Task: estimate the r²SCAN result for tetragonal NiW (P4/mmm).
Answer: lowest optical-branch frequency at the BZ center (negative for an imaginary mode) 173.0 1/cm

Q: What does GW (G₀W₀@PBE) give for tetragonal NiPtHf<sub>2</sub>Ge<sub>2</sub> (P-4m2) (+2% biaxial strain in the (001) plane)?
A: The theoretical electronic band gap is 0.75 eV.

Task: estimate the SCAN result for hexagonal WNbSe<sub>4</sub> (P-6m2).
Answer: D(E) averaged from about 0.2 eV below to about 0.2 eV above E<sub>F</sub> 0.439 states/eV per atom

Q: What does PET-OMAD-S (machine-learned potential) give for orthorhombic Sn<sub>2</sub>C (Imma)?
A: The formation energy per atom is 0.59 eV atom⁻¹.

Q: What does GGA-PBE give for orthorhombic CuCo (Pmm2) (+1.5% biaxial strain in the (001) plane, other dimensions held)?
A: The D(E) averaged from about 0.2 eV below to about 0.2 eV above E<sub>F</sub> is 1.092 states/eV per atom, the spin polarization around the Fermi energy is -69.16 % and the maximum local spin moment is 1.618 μB.

Task: estimate the GGA-PBE result for tetragonal GeZrO<sub>4</sub> (P-4m2).
Answer: volume 11.1 Å³/atom
As measured, GeZrO4 (I41/a) has a volume of 10.41 Å³/atom (diffraction).

Task: estimate the GGA-PBEsol result for cubic ordered Mg<sub>0.75</sub>Zn<sub>0.25</sub>Se (Pm-3m) (remark: without LO-TO splitting).
Answer: highest-frequency Γ mode without LO–TO splitting 251 1/cm

Task: estimate the MS2 result for Cr3SnO8 (Pmmm).
Answer: D(E) averaged from about 0.4 eV below to about 0.4 eV above E<sub>F</sub> 0.257 states/eV per atom, spin polarization around the Fermi energy 99.96 % and maximum local spin moment 2.271 μB

Q: What does GGA-PBE give for orthorhombic MoW<sub>2</sub>S<sub>9</sub> (Cmmm)?
A: The formation energy per atom is -0.03 eV atom⁻¹.

Q: What does GGA-PBEsol give for cubic ordered TlMg<sub>0.5</sub>Zn<sub>0.5</sub>H<sub>3</sub> (Fm-3m) (+2.4% biaxial strain in the (110) plane, other dimensions held)?
A: The ΔE vs. the undeformed cell is 4.560 meV atom⁻¹ and the average in-plane normal stress (+ tensile, − compressive) is 2.658 GPa.

Task: estimate the GGA-PBE result for 3C-SiC (F-43m) (-1% biaxial strain in the (001) plane) (remark: without LO-TO splitting).
Answer: highest-frequency Γ mode without LO–TO splitting 789 1/cm
In the lab, unstrained SiC (3C (zinc blende), F-43m) shows a highest zone-centre phonon of 797.5 cm⁻¹ (292 K, FTIR reflectance).

Q: What does MACE-MPA-0+D3(BJ) (machine-learned potential) give for trigonal Zn<sub>2</sub>CdS<sub>2</sub>Se (P3m1) (-2.4% biaxial strain in the (0001) plane)?
A: The ΔE vs. the undeformed cell is 8.935 meV atom⁻¹ and the average in-plane normal stress (+ tensile, − compressive) is -2.767 GPa.

Q: What does GGA-PBE give for orthorhombic Al<sub>10</sub>Fe<sub>2</sub>Nd (Cmcm)?
A: The volume is 15.9 Å³/atom.

Task: estimate the GGA-PBEsol result for rocksalt ZrC.
Answer: volume 12.7 Å³/atom
When ZrC (Fm-3m) is measured, the volume is 12.98 Å³/atom (298 K, diffraction).

Task: estimate the LDA result for trigonal ordered Si<sub>1.5</sub>Ge<sub>0.5</sub>C (P3m1) (at 1.5 GPa).
Answer: D(E) averaged from about 0.4 eV below to about 0.4 eV above E<sub>F</sub> 0.242 states/eV per atom

Task: estimate the SCAN result for hexagonal InBGe (P6<sub>3</sub>/mmc) (remark: doubtful: the k-mesh, or the interpolation on it, may be too coarse).
Answer: D(E) averaged from about 0.2 eV below to about 0.2 eV above E<sub>F</sub> 0.266 states/eV per atom